Al2AsP [R3m, no. 160] by r2SCAN meta-GGA -> lattice contribution to the thermal conductivity along a at 300 K (Boltzmann transport, r2SCAN functional) 69.30 W/(m K), b-axis lattice thermal conductivity at 300 K from the Boltzmann transport equation with r2SCAN 69.30 W/(m K), lattice thermal conductivity along [001] at 300 K obtained by solving the BTE with r2SCAN force constants 49.90 W/(m K), cutoff MFP giving half of the total lattice thermal conductivity at 300 K by the BTE with the r2SCAN meta-GGA 274.3 nm, κL (avg., isotopically pure, 300 K, r2SCAN-BTE) 62.83 W/(m K), Γ_4ph/Γ_total of heat-carrying phonons at 300 K (r2SCAN, BTE) 8.1 %
MnNi15Ge4 [P4/mmm] by r2SCAN meta-GGA -> formation energy -0.2 eV/atom
CuMg2InS4 [I-42m] by Boltzmann equation in r2SCAN -> anisotropy factor κ_lat(max)/κ_lat(min) at T = 300 K from the BTE with the r2SCAN meta-GGA 1.34, minimum over directions of the lattice thermal conductivity κl at 300 K from r2SCAN Boltzmann transport 6.73 W/(m K), r2SCAN average phonon linewidth-to-frequency ratio at 300 K 2.4 %, directionally averaged lattice thermal conductivity κL at 300 K from the r2SCAN phonon BTE 8.24 W/(m K)
Co3Fe2 [I4/mmm, no. 139], (001) surface by r2SCAN meta-GGA -> γ_surf 2.8 J/m^2
ZrPdSi [Pnma] by r2SCAN meta-GGA -> rms electron velocity at the Fermi level 3.37 10⁵ m/s, Drude plasma frequency for E ∥ a 0.98 eV, ħω_p,b 1.24 eV, plasma frequency for light polarized along c 0.95 eV
Al4Fe3Mn2 [I4/mmm, no. 139] by r2SCAN meta-GGA -> magnetization M 0.0 μ_B/atom
GaTaO4 [C2/m] by r2SCAN meta-GGA -> lattice contribution to the thermal conductivity along a at 300 K (Boltzmann transport, r2SCAN functional) 7.24 W/(m K), b-axis lattice thermal conductivity at 300 K from the Boltzmann transport equation with r2SCAN 11.42 W/(m K), lattice thermal conductivity along [001] at 300 K obtained by solving the BTE with r2SCAN force constants 8.10 W/(m K), cutoff MFP giving half of the total lattice thermal conductivity at 300 K by the BTE with the r2SCAN meta-GGA 66.7 nm, κL (avg., isotopically pure, 300 K, r2SCAN-BTE) 9.03 W/(m K), Γ_4ph/Γ_total of heat-carrying phonons at 300 K (r2SCAN, BTE) 5.8 %
BeMo2B [Amm2, no. 38], (113) surface by r2SCAN meta-GGA -> γ_surf 3.6 J/m^2
TiBa3O5 [I4/mcm, no. 140], (112) surface by r2SCAN meta-GGA -> γ_surf 0.8 J/m^2
Au7Cu3 [P4/mmm, no. 123] by r2SCAN meta-GGA -> magnetization M 0.0 μ_B/atom
SnCrKS4 [Pm, no. 6] by r2SCAN meta-GGA -> magnetization M 0.0 μ_B/atom
CrP2O7 [P2_1, no. 4], temperature: 300 by Boltzmann equation in PET-OMat, on a structure that the potential relaxed and DFT didn't (remark: without scattering by spins) -> mean LTC at 300 K (phonon Boltzmann equation, machine-learned force field) 3.16 W/(m K), κL along the highest-κL direction (BTE, MLIP, 300 K) 4.99 W/(m K), MLIP-BTE phonon thermal conductivity at 300 K, minimised over all directions 2.22 W/(m K), MLIP-based Boltzmann-transport lattice thermal conductivity anisotropy (highest/lowest direction) at 300 K 2.25, mean phonon thermal conductivity κph at 300 K for isotopically pure material (Boltzmann transport, machine-learned force field) 3.17 W/(m K), a-axis lattice thermal conductivity at 300 K (BTE, machine-learned potential) 4.89 W/(m K)
SnPbO3 [R-3, no. 148] by strained cells' stresses (r2SCAN+rVV10) -> longitudinal elastic constant supplied to AMSET 86 GPa
L12 Al3Ti [Pm-3m, no. 221] by r2SCAN meta-GGA -> mean atomic volume 15 Å³ per atom
AlCdAgTe3 [C222_1, no. 20] by r2SCAN+rVV10 -> shear modulus 16 GPa, Young's modulus 42 GPa
Hf2Pd [I4/mmm], spin-orbit: if heavy by Eliashberg theory (on r2SCAN's linear response, with PBEsol's spin-orbit correction) -> isotropic Migdal–Eliashberg critical temperature 0.0 K, anisotropic Migdal–Eliashberg critical temperature Tc (r²SCAN, SOC-corrected where applicable) 0.2 K, λep 0.36, r2SCAN logarithmically averaged phonon energy ħω_log, with the spin-orbit coupling correction if any 10.9 meV, r2SCAN electronic specific heat coefficient γ, including any spin-orbit correction 5.38 mJ/(mol K²), λep⟨(ħω)²⟩ in r²SCAN, including any correction for spin–orbit coupling 56 meV²
Zr2HfC2 [Fddd, no. 70] by r2SCAN meta-GGA -> shear modulus 115 GPa, Young's modulus 282 GPa
La4Ga2O9 [P21/c] by r2SCANh -> ε_inf 3.56, lowest optical phonon frequency ω_opt(Γ) 66 cm^-1, top of the phonon spectrum at Γ with the LO–TO correction applied 787 cm^-1
Ge2TeSe [R3m, no. 160] by r2SCAN+rVV10 -> shear modulus 27 GPa, Young's modulus 65 GPa
SnRh5 [Cmmm, no. 65] by r2SCAN meta-GGA -> formation energy -0.2 eV/atom
powellite (MoCaO4) by HSE06 hybrid DFT -> theoretical minimum direct band gap 4.86 eV, theoretical Eg (with SOC) 4.86 eV; vs experiment: band gap 4.5 eV (tetragonal scheelite, single crystal, optical absorption), band gap 4.76 eV (single crystal, optical absorption edge)
sillimanite (Al2SiO5) by r2SCAN+rVV10 -> κL along the highest-κ direction at 300 K (r2SCAN, BTE) 27.98 W/(m K)
β-GaS by PBEsol, with HSE06's band energies -> percentage of hole resistivity due to acoustic phonon scattering (rounded to the nearest 5%) 10 %, hole momentum relaxation time 19 fs, μh along c (tetragonal, trigonal or hexagonal) 140 cm² V⁻¹ s⁻¹, full-matrix-element hole mobility along the axis where it is largest 140 cm² V⁻¹ s⁻¹, thermopower magnitude at a hole density of 10¹⁸ cm⁻³ from the same model 450 μV K⁻¹, hole density-of-states effective mass (HSE06 bands) 1.14 m0
GaY3Li [Cmcm, no. 63] by r2SCAN meta-GGA -> formation energy -0.3 eV/atom